Simulation summary

- In2AlPAs2 (Cm), neutral P-on-As antisite (next to 2 Al and 2 In), 36-atom cell: PBE mean outward shift of the defect site's first shell of neighbours -0.066 Å, largest shift of a host atom 0.074 Å
- Hf1 O4 W1(1 0 1) surface (P4/mmm), 5.7 Å slab: PBEsol density of states within about 0.2 eV of the Fermi level 0.640 states/eV per atom
- BiSc2SbSe2Te4, sheet: PBE formation energy -0.8 eV/atom
- Al4 As3 P1 (P4̄3m), Ni_Al, 1 of 16 replaced: PBE (remark: doubtful) substitution energy 2.2 eV
- MgScGaO4 (R3m), (11-20) surface, 6.6 Å film: PBE (remark: doubtful: it includes the strain energy of another functional's geometry) surface energy 1.2 J/m2
- Mo4AlCP2 (P-3m1), neutral Mo vacancy (next to 3 C), 32-atom cell: PBE density of states within about 0.4 eV of the Fermi level 0.675 states/eV per atom
- Co1 Ir1 (P4/mmm): r²SCAN magnetic moment 1.4 μB/atom
- Cd1 H4 Mg1 O4 (C2/m), sheet, 1L: r2SCAN+D4 (remark: doubtful) hole mass (harmonic mean over directions) 1.208 m_e
- Cd1 Hg4 Se5(1 0 0) surface (I4̄m2), 4.4 Å slab: PBE surface energy 0.1 J/m2
- SrSi2 (P4132), (001) surface, 4.9 Å film: SevenNet-0 (machine-learned potential) surface energy 0.5 J/m2
- Ga2 In1 N6 Sc3 (R3): r2SCAN+D3(BJ) hole mass (harmonic mean over directions) 2.164 m_e, shear modulus (Hill average) 58.28 GPa, Young's modulus (Hill average) 155.5 GPa, highest zone-centre vibration of the computed cell 656.1 cm⁻¹, energy of mixing from ScInN2 and ScGaN2 in the P3m1 structure -10.04 meV/atom, Poisson's ratio (Hill average) 0.334
- titanium disulfide (P3̄m1), sheet, 5L: LDA cleavage energy 0.4 J/m2
- C1 Si5 (Imm2), v_C⁰, 30-atom cell, Si-rich growth conditions: LDA (remark: doubtful: it includes the strain energy of another functional's geometry) formation energy 2.1 eV
- tantalum disulfide (R3̄m), sheet, 3L: RPBE density of states within about 0.2 eV of the Fermi level 0.482 states/eV per atom
- Mg1 O2 Zn1(112̄0) surface (R3̄m), 6.1 Å slab: LDA calculated smallest direct gap 1.060 eV [expt.: Mg1 O2 Zn1 (alloy, P63mc): band gap = 4.5 eV (film)]
- Al1 N2 Sc1(112̄0) surface (P3m1), 6.7 Å slab: PBE calculated smallest direct gap 2.203 eV
- body-centered cubic molybdenum(1 1 1) surface, 9.9 Å slab: PBE (remark: doubtful: it includes the strain energy of another functional's geometry) surface energy 3.0 J/m2 [expt.: Mo (Im-3m): mean surface energy = 2.6 J/m²]
- K1 Sb1 Se2(0 0 1) surface (P2/c), 6.3 Å slab: PET-OMat-S+D3(BJ) (machine-learned potential) surface energy 0.3 J/m2
- distorted 1T-niobium ditelluride(0 1 0) surface, 7.3 Å slab: PBEsol surface energy 0.8 J/m2
- Fe2CoPd (P4/mmm), (110) surface, 3.8 Å film: PBE (remark: doubtful: it includes the strain energy of another functional's geometry) surface energy 1.9 J/m2
- BaCaW2O8 (I-4): PBEsol volume 15 Å³/atom
- As2 Ga2 In1 Sb1 (P3m1), Te_Sb, 1 of 4 replaced: LDA substitution energy 0.2 eV
- Ir1 O5 W1 (Amm2), v_O⁰ (next to 2 Ir and 1 W), 28-atom simulation cell, with respect to the elemental phases: PBE formation energy 2.2 eV
- Sn2GeSiO8 (Pm), neutral O vacancy (site 2 of 8), 48-atom cell, from the pure elements: PBEsol formation energy 4.7 eV